First-principles data

PtPdSe₂S₂, 2D form, +0.5% uniaxial strain along the shortest lattice vector by GGA-PBE -> a-axis length 5.643 Å, b 5.740 Å, mean NN distance 2.305 Å, vertical distance between the top and bottom atoms 1.385 Å, smallest first-neighbour distance of platinum 2.322 Å, longest Pt bond length in the first coordination shell 2.455 Å
AuCuSn8 in C222 by GGA-PBEsol -> a-axis length 6.437 Å, b 11.61 Å, c 6.452 Å, mass density 8.337 g/cm3, mean NN distance 2.772 Å
NiAuSn6Bi2 in C2, -2.25% biaxial strain in the (010) plane by GGA-PBEsol -> a-axis length 6.339 Å, b 12.01 Å, c 6.320 Å, mass density 9.563 g/cm3, mean NN distance 2.721 Å, smallest first-neighbour distance of nickel 2.643 Å
orthorhombic WRu₄Ir in Amm2, [100] axis strained uniaxially by -3.6% by GGA-PBEsol -> a-axis length 4.155 Å, b 2.757 Å, c 14.27 Å, mass density 15.86 g/cm3, mean NN distance 2.607 Å, smallest first-neighbour distance of tungsten 2.599 Å
monoclinic ordered Ge₀.₅Si₀.₅O₂ in C2, biaxial ε_∥ = -1%, (001) plane by GGA-PBEsol -> a-axis length 4.931 Å, b 8.800 Å, c 8.480 Å, mass density 2.974 g/cm3, mean NN distance 1.649 Å, smallest first-neighbour distance of silicon 1.610 Å
hexagonal Ti₅Sn₃ in P6₃/mcm, biaxial ε_∥ = +1.2%, (0001) plane by GGA-PBE -> a-axis length 8.174 Å, c 5.418 Å, mass density 6.308 g/cm3, mean NN distance 2.773 Å, smallest first-neighbour distance of tin 2.794 Å, longest Sn bond length in the first coordination shell 3.243 Å; vs experiment: unstrained Ti5Sn3 (D8_8, P63/mcm): a = 8.04, c = 5.45 Å
trigonal Mn₂NCl in P3m1, biaxial ε_∥ = -1.2%, (0001) plane by GGA-PBE -> a-axis length 3.135 Å, c 6.146 Å, mass density 5.058 g/cm3, mean NN distance 1.988 Å, smallest first-neighbour distance of chlorine 2.444 Å, longest Cl bond length in the first coordination shell 2.477 Å
rhombohedral InSbSe₃ in R3m by PBE+D3(BJ) -> a-axis length 4.010 Å, c 27.68 Å, mass density 6.119 g/cm3, mean NN distance 2.769 Å; vs experiment: InSbSe3 (α, orthorhombic): density 6.11 g/cm³ (calculated from lattice parameters)
rhombohedral LiBiTi₂O₆ in R3, biaxial ε_∥ = +1.5%, (0001) plane by GGA-PBEsol -> a-axis length 5.444 Å, c 13.49 Å, mass density 5.864 g/cm3, mean NN distance 1.942 Å, smallest first-neighbour distance of oxygen 1.860 Å, longest O bond length in the first coordination shell 2.437 Å
tetragonal Sr₂YV₃O₈ in P4/mmm by PBE+U -> a-axis length 3.932 Å, c 11.93 Å
monoclinic Ba₂SrTi₃O₉ in Cm by r2SCAN meta-GGA -> a-axis length 9.782 Å, b 5.628 Å, c 6.891 Å, mass density 5.688 g/cm3, mean NN distance 2.068 Å, lattice angle β of the conventional cell 90.06 °
Pd5CoSi2Ge in Amm2 by GGA-PBEsol -> a-axis length 3.580 Å, b 11.11 Å, c 6.201 Å, mass density 9.690 g/cm3, mean NN distance 2.381 Å
orthorhombic TiNiSi₄ in Amm2 by GGA-PBE -> a-axis length 3.611 Å, b 3.557 Å, c 12.64 Å, mass density 4.478 g/cm3, mean NN distance 2.466 Å, smallest first-neighbour distance of nickel 2.440 Å
Ru4GeSi in P-6m2 by GGA-PBE -> a-axis length 4.255 Å, c 5.298 Å, mass density 10.10 g/cm3, mean NN distance 2.507 Å
Sc2In2AlN5 in R3m, -1.5% uniaxial strain along [0001] by GGA-PBEsol -> a-axis length 3.173 Å, c 38.09 Å, mass density 6.248 g/cm3, mean NN distance 2.208 Å, smallest first-neighbour distance of indium 2.273 Å, longest In bond length in the first coordination shell 2.312 Å
orthorhombic Pd₃Zn₃Al₂ in Pmm2, under 3 GPa by GGA-PBE -> a-axis length 4.221 Å, b 5.621 Å, c 4.864 Å, mass density 8.192 g/cm3, mean NN distance 2.655 Å, smallest first-neighbour distance of palladium 2.650 Å
monoclinic ZrO2 in P21/c, at 4 GPa by GGA-PBEsol -> a-axis length 5.072 Å, b 5.216 Å, c 5.208 Å, mass density 6.013 g/cm3, mean NN distance 2.071 Å, smallest first-neighbour distance of oxygen 2.041 Å; vs experiment: ZrO2 (P21/c): a = 5.147, b = 5.205, c = 5.319 Å (powder XRD, on the paper's own axes); ZrO2 (α, monoclinic, P21/c) at ambient pressure: density 5.68 g/cm³ (293 K)
RhCuAl2 in P4/mmm, -1% biaxial strain in the (001) plane by GGA-PBEsol -> a-axis length 2.942 Å, c 6.041 Å, mass density 7.001 g/cm3, mean NN distance 2.570 Å, smallest first-neighbour distance of aluminum 2.569 Å, longest Al bond length in the first coordination shell 2.572 Å
Li2AuBi in F-43m by GGA-PBE -> a-axis length 6.798 Å, mass density 8.877 g/cm3, mean NN distance 2.944 Å; vs experiment: a = 6.65 Å (fcc, 16 atoms per cell, sample contained a second phase, X-ray diffraction)
hexagonal thallium monoselenide (TlSe) in P6₃/mmc, biaxial ε_∥ = +0.5%, (0001) plane by r2SCAN meta-GGA -> a-axis length 5.151 Å, c 5.826 Å, mass density 7.028 g/cm3, mean NN distance 2.913 Å, smallest first-neighbour distance of selenium 2.913 Å, longest Se bond length in the first coordination shell 2.974 Å; vs experiment: unstrained TlSe (tetragonal, I4/mcm): density 8.2 g/cm³
cubic Laves phase ZrCo₂, FM by GGA-PBE -> a-axis length 6.891 Å, mass density 8.487 g/cm3, mean NN distance 2.577 Å; vs experiment: ZrCo2 (Fd-3m): density 8.46 g/cm³; ZrCo2 (C15, Fd-3m): a = 6.9 Å
trigonal BeZnO₂ in P3m1, biaxial ε_∥ = -1.5%, (0001) plane by GGA-PBE -> a-axis length 2.927 Å, c 5.051 Å, mass density 4.715 g/cm3, mean NN distance 1.725 Å, smallest first-neighbour distance of beryllium 1.594 Å, longest Be bond length in the first coordination shell 1.773 Å
V4CN3 in P3m1, at 3 GPa by r2SCAN meta-GGA -> a-axis length 3.020 Å, c 10.81 Å, mass density 5.016 g/cm3, mean NN distance 1.877 Å, smallest first-neighbour distance of carbon 1.898 Å, longest C bond length in the first coordination shell 1.924 Å
tetragonal Co₃Pt₂Pd in P4/mmm, [110] axis strained uniaxially by -1.6% by GGA-PBEsol -> a-axis length 2.639 Å, c 11.03 Å, mass density 14.57 g/cm3, mean NN distance 2.601 Å, smallest first-neighbour distance of cobalt 2.599 Å, longest Co bond length in the first coordination shell 2.640 Å